Simulation summary

Zn4CdS5 in No. 119 by B3LYP -> calculated Eg 3.12 eV; vs experimental value: Zn4CdS5 (alloy, F-43m): band gap 3.25 eV (film, 190 nm, optical absorption)
Ge2PtS3Se3, isolated sheet by GGA-PBE -> calculated Eg 0.57 eV
GeSi3O8 in No. 12 by HSE06@PBE -> calculated Eg 5.76 eV
Ni3Si in No. 221, (001) biaxial strain, ε = -1% by AM05 -> calculated Eg 0.00 eV; vs experimental value: unstrained Ni3Si (Pm-3m): band gap 0 eV (metallic, no gap)
CdF2 in No. 136 by GW (G0W0@PBE) -> calculated Eg 5.55 eV; vs experimental value: CdF2 (Fm-3m): band gap 8.0 eV (approximate)
AlRuLa2O6 in No. 123 by RPBE -> calculated Eg 0.00 eV
TiZrSr2O6 in No. 123, under 15 GPa pressure by PBE0 -> calculated Eg 4.76 eV
InHF2 in P4/mmm by PBE0 -> calculated Eg 3.11 eV